* 2H delafossite CuAlO₂: AK13 calculated maximum gap around the Fermi energy 2.357 eV, calculated ε(lowest unoccupied) − ε(highest occupied) 2.357 eV
* hexagonal La₂O₃ (P3̄m1): MACE-MPA-0 (machine-learned potential) elastic stiffness c44 55.60 GPa, Poisson's ratio (Hill) 0.358, polycrystalline longitudinal elastic wave velocity vl 4.800 km s⁻¹, polycrystalline transverse sound velocity 2.259 km s⁻¹, θD from the mean sound velocity 297.3 K [experiment: Debye temperature 433 K]
* Sr₃Pt₄Zn₄ (I4̄3m), Ba_Sr center, 8.33% Ba-doped: GGA-PBEsol mean density of states in a window of roughly ±0.4 eV centred on EF 0.355 states/eV per atom
* Mg₆GaSn (P4/mmm), Ga_Mg× center (next to 8 Mg and 4 Sn), 32 atoms per supercell: vdW-DF3-opt1 mean density of states in a window of roughly ±0.4 eV centred on EF 0.381 states/eV per atom
* Sc₂Mn₂Ga₂C (100) (C2/m), film 13.0 angstroms in thickness: GAM calculated band gap 0.0 eV
* Y₂PdGe₂ (100) (P4/mbm), film 10.1 angstroms in thickness: optB88-vdW mean density of states in a window of roughly ±0.2 eV centred on EF 0.595 states/eV per atom
* fergusonite GdNbO₄, F_O center (3-fold site), site fraction 1/16: GGA-PBEsol ΔE_sub 0.5 eV
* ordered InAs₀.₅Sb₀.₅ (110) (Pmc2₁), film 11.6 angstroms in thickness: HSE calculated minimum vertical band gap 1.102 eV [experiment: InAs0.5Sb0.5 (alloy, zinc blende, F-43m): band gap 0.11 eV (film, 5 K, magneto-infrared transmission)]
* BaPdP (P63/mmc): MACE-MPA-0 (machine-learned potential) elastic stiffness c44 24.78 GPa, Poisson's ratio (Hill) 0.320, polycrystalline longitudinal elastic wave velocity vl 4.083 km s⁻¹, polycrystalline transverse sound velocity 2.102 km s⁻¹, θD from the mean sound velocity 241.2 K
* Hf₃Zr₂N₄ (110) (C2/m), film 12.1 angstroms in thickness: TM calculated band gap 0.0 eV
* CoGa₂Al₆ (P31m), v_Ga× center, 54-atom cell, chemical potentials of the pure elements: HSE (remark: doubtful: it includes the strain energy of another functional's geometry) ΔEf 1.7 eV
* SrCa3Zn2 (P4mm), Al substituting for Zn (next to 4 Ca and 4 Sr), 1 in 8: HSE mean density of states in a window of roughly ±0.4 eV centred on EF 0.675 states/eV per atom
* Ti₃Pd₅ (Ibam), Cᵢ× center, 32 atoms per supercell: HSE mean density of states in a window of roughly ±0.4 eV centred on EF 0.469 states/eV per atom
* La3CoSn (Pm-3m), Ir substituting for Co, 1 in 8: MS-PBEl mean density of states in a window of roughly ±0.4 eV centred on EF 0.707 states/eV per atom
* V₃Mo₂Rh (P4/mmm): HSE mean density of states in a window of roughly ±0.2 eV centred on EF 0.479 states/eV per atom
* D022 NbPd3 (I4/mmm), Pb substituting for Nb, 1 in 9: rev-vdW-DF2 mean density of states in a window of roughly ±0.4 eV centred on EF 0.512 states/eV per atom
* Mg₂FeTaO₆ (R3), Ru_Fe center, site fraction 1/4: SOGGA (remark: not the ground state) calculated ε(lowest unoccupied) − ε(highest occupied) 0.000 eV
* Li₂O (101) (P4₂/mnm), film 12.4 angstroms in thickness: r²SCAN electron affinity (EA) 0.8 eV
* Ga2MnWO8 (Cmmm): r²SCAN formation energy per atom -2.1 eV/atom
* InAl₂P₃ (R3), v_P× center (site 1 of 4), 48 atoms per supercell: vdW-DF2 total spin moment per cell 0.996 Bohr magnetons, largest on-site spin moment 0.055 Bohr magnetons
* Ga₃PSb₂ (P3m1), v_Sb× center (site 2 of 2), 24-atom cell, chemical potentials of the pure elements: LAK (remark: doubtful: it includes the strain energy of another functional's geometry) ΔEf 2.2 eV
* Ba₃Hf₂VO₉ (P3̄m1), Hfᵢ× center, 30 atoms per supercell: GGA-PBEsol near-EF spin polarization 60.28 %, total spin moment per cell 3.848 Bohr magnetons, largest on-site spin moment 1.485 Bohr magnetons
* corundum-type Ga₂O₃, Pd_Ga center, site fraction 1/16: MACE-MPA-0+D3(BJ) (machine-learned potential) (remark: doubtful) ΔE_sub 4.6 eV
* YScAuAg (110) (F4̄3m), film 7.4 angstroms in thickness: r2SCAN+D3(BJ)-ATM mean density of states in a window of roughly ±0.2 eV centred on EF 0.894 states/eV per atom
* Pd₅AuAl₆ (P2/m), In_Pd center (site 2 of 3), site fraction 1/20: HSE mean density of states in a window of roughly ±0.4 eV centred on EF 0.210 states/eV per atom
* Ca₃Cu₂O₅ (010) (Immm), film 3.8 angstroms in thickness: r2SCAN+D4 E_vac − E_VBM 4.1 eV
* RuPt₃Cu₂Al₂ (Fmmm): WC (remark: doubtful: it includes the strain energy of another functional's geometry) E_mix (ref. Pt₂CuAl and Ru₂CuAl, both P4/mmm) 32.52 meV per atom
* orthorhombic LaYO₃, Lu_Y center, site fraction 1/8: GGA-PBEsol ΔE_sub 0.0 eV
* Ga2PBi (I-42d), neutral P-on-Bi antisite, 32-atom cell: WC (remark: doubtful: the k-points may have missed a band edge, or a crossing of bands) calculated ε(lowest unoccupied) − ε(highest occupied) 0.071 eV
* Mg₄Zn₃O₇ (Imm2), N_O center (site 4 of 7), 2.86% N-doped: DFT-LDA calculated maximum gap around the Fermi energy 1.922 eV, calculated ε(lowest unoccupied) − ε(highest occupied) 0.169 eV
* ordered Ga₀.₇₅Al₀.₂₅BN₂ (Cm), v_Ga× center (site 1 of 2), 32 atoms per supercell: r2SCAN+rVV10 total spin moment per cell 3 Bohr magnetons, largest on-site spin moment 0.538 Bohr magnetons
* Ge₅Si₇ (Pm), Sb_Ge center (site 1 of 5), site fraction 1/10: SG4 calculated maximum gap around the Fermi energy 0.240 eV, calculated ε(lowest unoccupied) − ε(highest occupied) 0.000 eV